CsCN (R3m) by r2SCAN+rVV10 → formation energy -0.42 eV per atom; vs measured: CsCN (Pm-3m): formation enthalpy -121 kJ/mol (298.15 K)
Si (I4/mcm) by r2SCAN meta-GGA → volume 22.6 Å³ per atom; vs measured: Si (Fd-3m): volume 20.02 Å³/atom (300 K, diffraction)
NiLiF<sub>4</sub> (C2, monoclinic) by r2SCAN+U → formation energy -2.31 eV per atom
Co<sub>2</sub>Cs<sub>3</sub>O<sub>5</sub> (Pm, monoclinic) by r2SCAN+U → formation energy -1.38 eV per atom
Cu<sub>2</sub>YLuTe<sub>4</sub> (P2/m, monoclinic) by r2SCAN+rVV10 → magnetic moment 0.00 μB per atom
OsCrCeO<sub>6</sub> (Pna2<sub>1</sub>, orthorhombic) by r2SCAN+U → formation energy -2.38 eV per atom
Pd<sub>3</sub>Ca<sub>4</sub> (P6/mmm, hexagonal) by r2SCAN meta-GGA → magnetic moment 0.00 μB per atom
V<sub>3</sub>Be<sub>4</sub>Zn<sub>2</sub>N<sub>9</sub> (P1, triclinic) by r2SCAN+rVV10 → calculated band gap 1.84 eV
GaOs<sub>4</sub>W<sub>2</sub>Sb (P4/mmm, tetragonal) by r2SCAN meta-GGA (remark: the magnetic order is undecided) → largest atomic moment 0.73 μB, magnetisation 0.11 T, size of the spin polarisation at Fermi level 32 %, lead of parallel spins over the best other order 2 meV per magnetic atom
Mo2Mn4AlSi (R-3m) by r2SCAN meta-GGA → volume 14.0 Å³ per atom
MgTb<sub>2</sub>S<sub>4</sub> (Pbam, orthorhombic) by r2SCAN meta-GGA (remark: 4f levels left out) → calculated band gap 1.46 eV
TiCoH6 (F-43m) by r2SCAN meta-GGA → volume 6.5 Å³ per atom